With DFT-r2SCAN, we obtain for ScIn$_{2}$AlN$_{4}$ (#166) (at p = 8 GPa) a volume of 10.9 A^3/atom.
As measured, CaZnSn (P63mc) has a volume of 23.86 Å³/atom (diffraction). With optB88-vdW, we obtain for CaZnSn (#194) a volume of 24.7 A^3/atom.
Calculations on Fe$_{4}$BiAs (#74) with DFT-PBEsol yield a volume of 15.0 A^3/atom.
Calculations on BaSe$_{2}$S (#113) (uniaxial strain ∥ [100]: -3%) with rSCAN yield a volume of 27.9 A^3/atom.
When unstrained Cs2NaAlF6 (R-3m) is measured, the volume is 16.42 Å³/atom (diffraction). With PET-OMat-S (machine-learned potential), we obtain for cubic Cs$_{2}$NaAlF$_{6}$ (-1% equibiaxial strain in (001)) a volume of 16.6 A^3/atom.
With DFT-PBEsol, we obtain for LaNiGe$_{2}$ (#166) a volume of 19.0 A^3/atom.
With DFT-r2SCAN, we obtain for Pb$_{2}$BiNbO$_{6}$ (#123) a volume of 15.2 A^3/atom.
Calculations on Cs2KRbAu2P2 (Pm) (at 8 GPa) with DFT (LDA) yield a volume of 24.4 A^3/atom.
With PET-MAD-S 1.6 (machine-learned potential), we obtain for Ca2PdPtH8 (C2/m) a volume of 10.8 A^3/atom.
With DFT-r2SCAN, we obtain for VIrMn (P63/mmc) a volume of 12.5 A^3/atom.
With HISS, we obtain for TiWSi (#62) a volume of 14.9 A^3/atom.
With B3LYP, we obtain for PbGaAlSe$_{4}$ (#125) a volume of 28.6 A^3/atom.
Calculations on Ir2PdGa (P4/mmm) with OFR2 yield a volume of 14.1 A^3/atom.
With DFT-PBEsol, we obtain for RuPd (R-3m) a volume of 13.9 A^3/atom.
Calculations on YAg5 (F-43m) with PBEsol+U yield a volume of 18.8 A^3/atom.
With DFT-r2SCAN, we obtain for BeHgMg2Se4 (R3m) a volume of 24.7 A^3/atom.
Calculations on Cd2Hg4Se3S3 (P1) with AM05 yield a volume of 26.8 A^3/atom.
With DFT-PBEsol, we obtain for ZrTaTiSi$_{6}$ (#3) a volume of 14.8 A^3/atom.
With PBE0, we obtain for HgZnSeTe (#160) a volume of 29.0 A^3/atom.
Calculations on In$_{3}$AlP$_{4}$ (#115) with PET-OMat-S (machine-learned potential) yield a volume of 24.9 A^3/atom.
Calculations on Hf$_{3}$TaCN$_{3}$ (#71) with r²SCAN+SOC yield a volume of 11.5 A^3/atom.
Calculations on NaRbSeO$_{4}$ (#82) with SevenNet-l3i5 (machine-learned potential) yield a volume of 22.7 A^3/atom.
With PET-MAD-S 1.6 (machine-learned potential), we obtain for CdZn$_{2}$S$_{2}$Se (#156) a volume of 22.5 A^3/atom.
Calculations on LiZrNO (#59) with DFT-r2SCAN yield a volume of 10.9 A^3/atom.
With r²SCAN+rVV10, we obtain for Cd$_{2}$Zn$_{3}$O$_{5}$ (#8) a volume of 13.2 A^3/atom.
Calculations on Ba$_{3}$SrZn$_{2}$As$_{2}$Sb$_{2}$ (#6) with r²SCAN+SOC yield a volume of 34.3 A^3/atom.
Calculations on Y$_{2}$PdAg (#123) with r²SCAN+SOC yield a volume of 22.6 A^3/atom.
Calculations on Ga$_{4}$BAs$_{5}$ (#160) (uniaxial strain ∥ [11-20]: -1%) with GFN1-xTB (tight binding) yield a volume of 21.7 A^3/atom.
Calculations on Sn7Se4Te3 (R3m) with DFT-r2SCAN yield a volume of 29.3 A^3/atom.
Calculations on NiAu$_{4}$Ag (#123) with DFT (LDA) yield a volume of 15.4 A^3/atom.
Calculations on SrRuP (#129) (-0.8% equibiaxial strain in (001)) with DFT-HSE06 yield a volume of 24.0 A^3/atom.
With SOGGA11, we obtain for Nb$_{2}$W$_{3}$C$_{2}$N$_{3}$ (#156) a volume of 10.5 A^3/atom.